{"compound": "stannite-type Cu2HgSnSe4", "system": "substitutional Au on the Cu site (Au_{Cu}), 1 in every 8 substituted", "method": "HISS", "theoretical largest gap near EF [eV]": 0.690, "theoretical HOMO-LUMO energy gap ΔEHL [eV]": 0.690, "measured": "undoped Cu2HgSnSe4 (stannite, I-42m): band gap 0.17 eV (300 K, direct)"}
{"compound": "Cd5ZnS3Se3", "space_group": "Pm", "system": "neutral Cd vacancy (site 4 of 5), 24-atom cell", "method": "r2SCAN+D3(BJ)-ATM", "theoretical largest gap near EF [eV]": 1.507, "theoretical HOMO-LUMO energy gap ΔEHL [eV]": 0.000}
{"compound": "zinc-blende ZnTe", "system": "substitutional Hf on the Zn site (Hf_{Zn}), doped with 25% hafnium", "method": "DD-r2SCANH", "remark": "doubtful: the k-mesh, or the interpolation on it, may be too coarse", "theoretical largest gap near EF [eV]": 1.960, "cell spin magnetic moment [μ_B]": 0.250, "largest on-site spin moment [μ_B]": 0.025, "measured": "undoped ZnTe (cubic, F-43m): band gap 2.26 eV (300 K)"}
{"compound": "ICl", "space_group": "Cm", "method": "HSE06+D3(BJ)", "theoretical largest gap near EF [eV]": 2.876, "theoretical HOMO-LUMO energy gap ΔEHL [eV]": 2.876}
{"compound": "SrFeO6I", "space_group": "P312", "method": "HISS", "remark": "not the ground state", "theoretical largest gap near EF [eV]": 4.061, "theoretical HOMO-LUMO energy gap ΔEHL [eV]": 4.061, "largest on-site spin moment [μ_B]": 4.242}
{"compound": "Li2SnI4", "space_group": "P-1", "system": "Bi substituting for Sn, 1 in 5", "method": "HSE06 hybrid DFT", "remark": "doubtful: the cells may differ in a second way, such as a distortion that only some of them made, so their differences needn't come from the stated change", "theoretical largest gap near EF [eV]": 1.586, "theoretical HOMO-LUMO energy gap ΔEHL [eV]": 1.586}
{"compound": "NaAgMnTe2", "space_group": "P3m1", "system": "substitutional Bi on the Te site (Bi_{Te}) (next to 1 Ag and 3 Mn), 1 in every 12 substituted", "method": "r2SCAN meta-GGA", "remark": "not the ground state", "theoretical largest gap near EF [eV]": 0.769, "theoretical HOMO-LUMO energy gap ΔEHL [eV]": 0.000}
{"compound": "LiHfPtAl", "space_group": "F-43m", "method": "DD-RSH-CAM", "theoretical largest gap near EF [eV]": 1.619, "theoretical HOMO-LUMO energy gap ΔEHL [eV]": 1.619}
{"compound": "Li6PO5Br", "space_group": "F-43m", "system": "neutral P vacancy, 52-atom cell", "method": "HISS", "theoretical largest gap near EF [eV]": 3.492, "theoretical HOMO-LUMO energy gap ΔEHL [eV]": 0.000, "cell spin magnetic moment [μ_B]": 5, "largest on-site spin moment [μ_B]": 1.186}
{"compound": "Mg2Zn3Se4Te", "space_group": "R3m", "system": "neutral Mg vacancy (V_{Mg}) (next to 1 Se and 3 Te), 40 atoms/cell", "method": "HSE06 hybrid DFT", "remark": "doubtful", "theoretical largest gap near EF [eV]": 1.589}
{"compound": "MgInGaO4", "space_group": "Imma", "system": "neutral In-on-Ga antisite defect (In_{Ga}), 28 atoms/cell", "method": "ωB97X", "theoretical largest gap near EF [eV]": 8.558, "theoretical HOMO-LUMO energy gap ΔEHL [eV]": 8.558}
{"compound": "brownmillerite Ca2Al2O5", "method": "HSE06 hybrid DFT", "theoretical largest gap near EF [eV]": 5.304, "theoretical HOMO-LUMO energy gap ΔEHL [eV]": 5.304}
{"compound": "Rb2Ag2ZrSe2Te2", "space_group": "C2", "system": "neutral Se vacancy (V_{Se}), 36 atoms/cell", "method": "HSE03", "theoretical largest gap near EF [eV]": 1.999, "theoretical HOMO-LUMO energy gap ΔEHL [eV]": 1.999}
{"compound": "In2Te3", "space_group": "Cm", "method": "HSE06 hybrid DFT", "theoretical largest gap near EF [eV]": 0.903, "theoretical HOMO-LUMO energy gap ΔEHL [eV]": 0.903, "measured": "In2Te3 (F-43m): band gap 1.2 eV"}
{"compound": "MnCoO4", "space_group": "C2/m", "method": "HSE06+D3(BJ)", "theoretical largest gap near EF [eV]": 2.487, "theoretical HOMO-LUMO energy gap ΔEHL [eV]": 2.487, "largest on-site spin moment [μ_B]": 2.778}
{"compound": "epsilon-InSe", "space_group": "P-6m2", "system": "Au substituting for Se (site 1 of 2), 1 in 16", "method": "vdW-DF-C09", "remark": "doubtful: the moment doesn't fit the electron count, so bands are partly filled on this k-mesh", "theoretical largest gap near EF [eV]": 0.526, "theoretical HOMO-LUMO energy gap ΔEHL [eV]": 0.000, "measured": "undoped InSe (P-6m2): band gap 1.31 eV (4 K, near-band-edge photoluminescence peak)"}
{"compound": "Ba3UAgS6", "space_group": "R-3c", "method": "HSE06 hybrid DFT", "remark": "doubtful: the step to a band edge, which was taken from another method's bands, may not hold here", "theoretical largest gap near EF [eV]": 2.974, "theoretical HOMO-LUMO energy gap ΔEHL [eV]": 2.974}
{"compound": "β-BaZrF6", "method": "r2SCAN meta-GGA", "theoretical largest gap near EF [eV]": 7.192, "theoretical HOMO-LUMO energy gap ΔEHL [eV]": 7.192}
{"compound": "SrCu2B2O6", "space_group": "I4/mcm", "method": "r2SCAN meta-GGA", "remark": "not the ground state; doubtful: two programs disagree under PBEsol", "theoretical largest gap near EF [eV]": 1.083, "theoretical HOMO-LUMO energy gap ΔEHL [eV]": 1.053}
{"compound": "BeInAlSe4", "space_group": "I-4", "system": "substitutional Si on the In site (Si_{In}), 1 in every 8 substituted", "method": "TASK", "theoretical largest gap near EF [eV]": 2.556, "theoretical HOMO-LUMO energy gap ΔEHL [eV]": 0.000}
{"compound": "alpha-SrCN2", "space_group": "Pnma", "system": "Ge substituting for N (site 1 of 2), 1 in 16", "method": "HSE06 hybrid DFT", "theoretical largest gap near EF [eV]": 1.834, "theoretical HOMO-LUMO energy gap ΔEHL [eV]": 1.099, "cell spin magnetic moment [μ_B]": 1, "largest on-site spin moment [μ_B]": 0.108}
{"compound": "MgTl2ZnF6", "space_group": "P4/mmm", "system": "substitutional In on the Tl site (In_{Tl}), doped with 25% indium", "method": "DD-PBE0", "theoretical largest gap near EF [eV]": 4.982, "theoretical HOMO-LUMO energy gap ΔEHL [eV]": 4.982}
{"compound": "In4Ga3AlP8", "space_group": "Pm", "system": "neutral Ga vacancy (V_{Ga}) (site 2 of 3), 32 atoms/cell", "method": "HSE06 hybrid DFT", "remark": "doubtful", "theoretical largest gap near EF [eV]": 1.385, "cell spin magnetic moment [μ_B]": 0.499, "largest on-site spin moment [μ_B]": 0.100}
{"compound": "Sn4S6SeTe", "space_group": "Cm", "method": "RS-DDH", "theoretical largest gap near EF [eV]": 1.075, "theoretical HOMO-LUMO energy gap ΔEHL [eV]": 1.075}
{"compound": "Se2S", "space_group": "P2_1", "system": "substitutional Cl on the Se site (Cl_{Se}) (site 2 of 2), 1 in every 24 substituted", "method": "rVV10", "theoretical largest gap near EF [eV]": 1.092, "theoretical HOMO-LUMO energy gap ΔEHL [eV]": 0.081}
{"compound": "LaGe2TaO8", "space_group": "I-4", "system": "In substituting for Ge (site 1 of 2), 1 in 4", "method": "HSE06 hybrid DFT", "theoretical largest gap near EF [eV]": 2.839, "theoretical HOMO-LUMO energy gap ΔEHL [eV]": 2.248, "cell spin magnetic moment [μ_B]": 1, "largest on-site spin moment [μ_B]": 0.665}
{"compound": "NaGaBr4", "space_group": "Pnma", "system": "substitutional Se on the Br site (Se_{Br}) (site 1 of 3), 1 in every 16 substituted", "method": "HSE06 hybrid DFT", "theoretical largest gap near EF [eV]": 2.094, "theoretical HOMO-LUMO energy gap ΔEHL [eV]": 1.783, "cell spin magnetic moment [μ_B]": 1, "largest on-site spin moment [μ_B]": 0.554}
{"compound": "Al6As5Sb", "space_group": "C222", "method": "DD-PBE0", "theoretical largest gap near EF [eV]": 1.799, "theoretical HOMO-LUMO energy gap ΔEHL [eV]": 1.799}
{"compound": "BaSrTe2", "space_group": "P4/mmm", "method": "HSE06 hybrid DFT", "theoretical largest gap near EF [eV]": 2.391, "theoretical HOMO-LUMO energy gap ΔEHL [eV]": 2.391}
{"compound": "Cd3S2Te", "space_group": "Cm", "system": "neutral S vacancy (V_{S}) (site 1 of 4), 36 atoms/cell", "method": "HSE06 hybrid DFT", "theoretical largest gap near EF [eV]": 1.879, "theoretical HOMO-LUMO energy gap ΔEHL [eV]": 1.879}
{"compound": "AuSnAs", "space_group": "P1", "system": "neutral As-on-Au antisite, 36-atom cell", "method": "B3PW91", "remark": "doubtful", "theoretical largest gap near EF [eV]": 0.766, "theoretical HOMO-LUMO energy gap ΔEHL [eV]": 0.766}
{"compound": "K2Y4Cu4Se9", "space_group": "C2/m", "system": "neutral Se self-interstitial (Se_{i}), 38 atoms/cell", "method": "HSE06 hybrid DFT", "theoretical largest gap near EF [eV]": 1.950, "theoretical HOMO-LUMO energy gap ΔEHL [eV]": 1.950}